Simulation summary

SnHfO4 [Cmmm, No. 65] (3 GPa) was studied in r2SCAN, where its lattice constant a equals 6.732 Å, its b equals 6.784 Å, its c lattice constant equals 3.189 Å, its crystal density equals 8.237 g/cm3, its avg. NN distance r_NN equals 2.061 Å and its minimum first-shell distance around Sn equals 2.053 Å.
GaAl4N5 [Immm, No. 71] (biaxial ε_∥ = -2.4%, (001) plane) was studied in r2SCAN, where its lattice constant a equals 2.813 Å, its b equals 3.978 Å, its c lattice constant equals 14.54 Å, its crystal density equals 5.056 g/cm3, its avg. NN distance r_NN equals 1.989 Å and its minimum first-shell distance around Ga equals 1.989 Å.
SnGaKS4 [I-4, No. 82] was studied in r2SCAN, where its lattice constant a equals 6.774 Å, its c lattice constant equals 8.679 Å, its crystal density equals 2.967 g/cm3 and its avg. NN distance r_NN equals 2.426 Å. Experimentally, SnGaKS4 (cubic, Pa-3) has a density of 3.19 g/cm³ (X-ray density).
Within r2SCAN, silver orthothiophosphate [Pmn2_1, No. 31] is found to have a lattice constant a of 7.636 Å, a b of 6.910 Å, a c lattice constant of 6.510 Å, a crystal density of 4.669 g/cm3, an avg. NN distance r_NN of 2.235 Å and a minimum first-shell distance around S of 2.047 Å. Experimentally, it has a = 7.647, b = 6.858, c = 6.506 Å (diffraction, on the paper's own axes).
SnSi5 [I-4m2, No. 119] (4.5 GPa) was studied in r2SCAN, where its lattice constant a equals 3.908 Å, its c lattice constant equals 16.67 Å, its crystal density equals 3.381 g/cm3, its avg. NN distance r_NN equals 2.369 Å, its minimum first-shell distance around Si equals 2.338 Å and its maximum distance from Si to its first-shell neighbors equals 2.511 Å.
Hg2Zn3S4Se [R3m] was studied in r2SCAN, where its lattice constant a equals 3.960 Å, its c lattice constant equals 49.89 Å, its crystal density equals 5.915 g/cm3 and its avg. NN distance r_NN equals 2.405 Å.
Within r2SCAN, MgPtNiZn [I-4m2] is found to have a lattice constant a of 3.989 Å, a c lattice constant of 6.878 Å, a crystal density of 10.42 g/cm3 and an avg. NN distance r_NN of 2.633 Å.
Within r2SCAN+rVV10, MoTiW2Te8 [P-6m2, No. 187] is found to have a lattice constant a of 3.586 Å, a c lattice constant of 28.24 Å, a crystal density of 8.090 g/cm3, an avg. NN distance r_NN of 2.735 Å, a minimum first-shell distance around Te of 2.729 Å and a maximum distance from Te to its first-shell neighbors of 2.749 Å.
Within r2SCAN, CsCl-type ruthenium monoaluminide is found to have a lattice constant a of 2.982 Å, a crystal density of 8.016 g/cm3 and an avg. NN distance r_NN of 2.583 Å. In the lab, it shows a = 2.992 Å (quoted from Fleischer et al.) and a density of 7.87 g/cm³ (CsCl type (B2), theoretical density).
SnIn [P4/mmm, No. 123] was studied in r2SCAN, where its lattice constant a equals 3.193 Å, its c lattice constant equals 5.306 Å, its crystal density equals 7.167 g/cm3 and its avg. NN distance r_NN equals 3.193 Å.
FeVNb [Imma, No. 74] was studied in r2SCAN, where its lattice constant a equals 4.897 Å, its b equals 5.061 Å, its c lattice constant equals 6.652 Å, its crystal density equals 8.044 g/cm3, its avg. NN distance r_NN equals 2.541 Å and its minimum first-shell distance around Nb equals 2.778 Å.
Within HSE06, CoK2F2Br2 [C2/m, No. 12] (biaxial ε_∥ = -1%, (001) plane) is found to have a lattice constant a of 12.63 Å, a b of 3.986 Å, a c lattice constant of 7.476 Å, a crystal density of 3.442 g/cm3, an avg. NN distance r_NN of 2.339 Å and a minimum first-shell distance around F of 1.920 Å.
RhPt3 [Pm-3m, No. 221] (6 GPa) was studied in r2SCAN, where its lattice constant a equals 3.879 Å, its crystal density equals 19.58 g/cm3, its avg. NN distance r_NN equals 2.743 Å, its minimum first-shell distance around Pt equals 2.743 Å, its maximum distance from Pt to its first-shell neighbors equals 2.743 Å and its volumetric strain equals -2.051 %.
Within HSE06, LiLaSTe [R-3m, No. 166] (biaxial ε_∥ = -0.75%, (10-10) plane) is found to have a lattice constant a of 4.718 Å, a c lattice constant of 34.36 Å, a crystal density of 4.630 g/cm3, an avg. NN distance r_NN of 2.804 Å, a minimum first-shell distance around Te of 2.791 Å and a maximum distance from Te to its first-shell neighbors of 2.845 Å.
PtScMg [P2_1/m, No. 11] was studied in r2SCAN, where its lattice constant a equals 4.329 Å, its b equals 5.595 Å, its c lattice constant equals 5.097 Å, its crystal density equals 7.853 g/cm3, its avg. NN distance r_NN equals 2.769 Å and its average bond length from Mg to its 12 closest atoms equals 2.963 Å.
Within r2SCAN, Li2Rb2TeSe [Imma, No. 74] (-1% [001] uniaxial strain) is found to have a lattice constant a of 6.789 Å, a b of 6.831 Å, a c lattice constant of 15.31 Å, a crystal density of 3.661 g/cm3, an avg. NN distance r_NN of 2.991 Å and a minimum first-shell distance around Te of 2.891 Å.